First-principles data

When rock-salt YbSe (Fm-3m) is calculated with PBEsol, the formation energy is -1.99 eV/atom. Experimentally, it has a formation enthalpy of -443.9 kJ/mol (298 K, mean of second and third law, EuSe thermal functions used, Knudsen weight loss).
When D022 TaPd3 (I4/mmm) is calculated with r2SCAN-L, the formation energy is -0.43 eV/atom. In the lab, it shows a formation enthalpy of -144.4 kJ/mol (direct synthesis calorimetry at 1473 K).